DFT results

chromium selenide CrSe [P63/mmc] by OFR2 (remark: not the ground state) => D(E) averaged from about 0.2 eV below to about 0.2 eV above EF 0.448 states/eV per atom, Fermi velocity averaged over the Fermi surface 3.263 10⁵ m/s, electron spin polarization in an energy window around EF 50.83 %, highest spin moment of any atom 3.738 μB [experiment: ordered moment = 2.9 μB (powder, for Cr, in the basal plane, neutron diffraction)]
intermetallic PdAg3Zn4 [P4/mmm] by DFT-LDA => D(E) averaged from about 0.2 eV below to about 0.2 eV above EF 0.278 states/eV per atom